Computed values

Calculations on AlGa2P3 (space group I-4m2, tetragonal) (ε_biax = -0.75% in the (001) plane) with DSH yield a computed min. direct gap of 2.708 eV.
Calculations on Cd2Ge2AsP3 (space group C2) (+2% uniaxial strain along [100], other dimensions held) with DD-r²SCANH yield a computed min. direct gap of 1.188 eV.
With hybrid DFT (HSE06), we obtain for HgMg5O6 (space group P2/m, monoclinic) a computed min. direct gap of 3.102 eV.
With hybrid DFT (HSE06), we obtain for B1 gallium mononitride a computed min. direct gap of 4.101 eV. Measurements on GaN (wurtzite, P63mc) find a band gap of 3.51 eV (2 K).
Calculations on Sr5BaSi2O10 (space group Fmm2, orthorhombic) (ε_biax = -2.4% in the (001) plane) with hybrid DFT (HSE06) yield a computed min. direct gap of 5.265 eV.
Calculations on Ga5P4Sb (space group I-4m2, tetragonal) (at the lattice parameters of Ga5As4Sb) with DFT (r2SCAN) yield a computed min. direct gap of 0.664 eV.
With HSEsol+SOC, we obtain for Fr2CsK3Cl6 (space group C2/m) (on the lattice of Fr2CsK3Br6) a computed min. direct gap of 5.432 eV.
With DFT-LDA, we obtain for SrBaFr2F6 (space group Fm-3m, cubic) (ε_biax = +1% in the (111) plane) a computed min. direct gap of 5.203 eV.
With hybrid DFT (HSE06), we obtain for Be2HgCd2S5 (space group R3m, rhombohedral) a computed min. direct gap of 1.999 eV and a reciprocal of the direction-averaged inverse hole effective mass of 0.622 mₑ.
With M06-HF, we obtain for CdSiN2 (space group I-42d) (at 2 GPa) a computed min. direct gap of 10.36 eV.
Calculations on Xe (xenon) (space group P63/mmc, hexagonal) (P = 4.5 GPa) with rVV10 yield a computed min. direct gap of 6.163 eV. As measured, Xe (Fm-3m) at ambient pressure has a band gap of 9.28 eV (experimental value quoted from Haensel et al.).
With GW (G0W0@PBE), we obtain for Ca4AsP11 (space group P1, triclinic) (ε_biax = +2% in the (100) plane) a computed min. direct gap of 1.911 eV.